DFT results

r2SCAN+rVV10 predicts that Na2Ir(OH)6 [P-1] has a magnetization M of 0.0 μ_B/atom.
r2SCAN gives Sc37Si30S7 [#38] an atomic volume of 19 Å^3/atom.
r2SCAN+rVV10 gives Y2Zr2O6ClF [#160] an atomic volume of 13 Å^3/atom.
r2SCAN gives Mn31OsN32 [#221] a K0 of 205 GPa.
r2SCAN predicts that CaB2O4 [Pbcn] has a ⟨γ⟩_Wulff of 0.66 J/m^2, a percentage area of the main crystallographic form in the equilibrium habit of 37 %, a flatness of the minimum-surface-energy crystal shape of 1.72, a Wulff shape elongation of 1.13, a sphericity of the Wulff shape of 0.83 and an E_f of a 5 nm nanoparticle of -2.848 eV/atom.
r2SCAN gives ScPtSn [#216] a formation energy per atom of -1.1 eV/atom.
HSE06 predicts that BaCrF6 [#166] has a formation energy per atom of -3.2 eV/atom.
r2SCAN gives BaMgAl [#129] a mean E_vac for a set of vacancies of 1.08 eV.
r2SCAN+rVV10 gives the (111) surface of CaInTe2 [#123] a workfunction of 4.1 eV.
r2SCAN+rVV10 gives MoGa2 [#70] a modulus of rigidity (G) of 69 GPa and a Young's modulus E of 181 GPa.
r2SCAN predicts that the (0001) surface of YHf2 [#191] has a surface energy of 1.6 J/m^2.
PBEsol predicts that Ir2BeSi [#123] has an atomic volume of 12 Å^3/atom.
HSEsol predicts that Zn2SiS4 [#20] has an atomic volume of 20 Å^3/atom.
HSE06 predicts that Rb4Nb4SbO6(B2O5)3(BO3) [P1] has a calculated smallest direct gap of 4.53 eV and a calculated band gap including spin-orbit coupling of 4.48 eV.
r2SCAN predicts that RbKPdTeO5 [P21/m] has a formation energy per atom of -1.3 eV/atom.
an estimate of Ce³⁺'s light (PBEsol ΔSCF and a learned potential's force constants, scaled to measurement) gives Ca14Ac7P6NI28 [#143] (site: Ac1) an estimated Eem (Ce³⁺, 5d→4f) of 1.94 eV.